Calculated properties

## CuAu-type NbIr
r2SCANh results
isotropic shear modulus: 111 GPa
isotropic Young's modulus: 294 GPa
isotropic Poisson's ratio: 0.329
elastic constant C11: 472 GPa
elastic constant C12: 168 GPa
elastic constant C13: 199 GPa
experiment: Young's modulus 268 GPa (L1_0)

## Hf2SnC MAX phase (P63/mmc)
AM05 results
isotropic shear modulus: 95.1 GPa
isotropic Young's modulus: 236 GPa
isotropic Poisson's ratio: 0.240
elastic constant C11: 263 GPa
elastic constant C12: 68.4 GPa
elastic constant C13: 110 GPa
experiment: Young's modulus 237 GPa

## hexagonal LuMnO3 (P6_3cm, #185)
optB88-vdW results
isotropic shear modulus: 74.8 GPa
isotropic Young's modulus: 195 GPa
isotropic Poisson's ratio: 0.305
elastic constant C11: 226 GPa
elastic constant C12: 116 GPa
elastic constant C13: 127 GPa

## rocksalt EuSe (Fm-3m, #225)
AM05 results
isotropic shear modulus: 35.3 GPa
isotropic Young's modulus: 85.2 GPa
isotropic Poisson's ratio: 0.209
elastic constant C11: 132 GPa
elastic constant C12: 7.2 GPa
elastic constant C13: 7.2 GPa
experiment: C11 116 GPa (cubic, 77 K), C12 12 GPa (cubic, 77 K)

## chalcopyrite CdSnAs2 (I-42d, #122)
revPBE results
isotropic shear modulus: 22.3 GPa
isotropic Young's modulus: 57.2 GPa
isotropic Poisson's ratio: 0.281
elastic constant C11: 63.3 GPa
elastic constant C12: 33.4 GPa
elastic constant C13: 33.9 GPa
experiment: Young's modulus 75.3 GPa

## CuInTe2 (copper indium telluride) (I-42d, #122)
PBEsol results
isotropic shear modulus: 20.9 GPa
isotropic Young's modulus: 55.1 GPa
isotropic Poisson's ratio: 0.319
elastic constant C11: 68.3 GPa
elastic constant C12: 42.8 GPa
elastic constant C13: 42.0 GPa
experiment: Young's modulus 64 GPa (chalcopyrite, ultrasound), Poisson's ratio 0.313

## thenardite-type Cd2SiO4
AM05 results
isotropic shear modulus: 40.9 GPa
isotropic Young's modulus: 110 GPa
isotropic Poisson's ratio: 0.344
elastic constant C11: 171 GPa
elastic constant C12: 60.0 GPa
elastic constant C13: 130 GPa

## wurtzite CuH
SCAN results
isotropic shear modulus: 37.9 GPa
isotropic Young's modulus: 103 GPa
isotropic Poisson's ratio: 0.358
elastic constant C11: 173 GPa
elastic constant C12: 97.9 GPa
elastic constant C13: 94.2 GPa